When B1 ScN ((001)-plane biaxial strain: -2.4%) is calculated with DFT-r2SCAN, the cell volume per atom is 11.0 Å^3/atom. As measured, unstrained ScN (Fm-3m) has a volume of 11.46 Å³/atom (diffraction).

We ran DFT-PBEsol on KTaO₃ (Pm3̄m, no. 221) ((001)-plane biaxial strain: -1%) and found that its cell volume per atom is 12.5 Å^3/atom. As measured, unstrained KTaO3 (Pm-3m) has a volume of 12.69 Å³/atom (298 K, diffraction).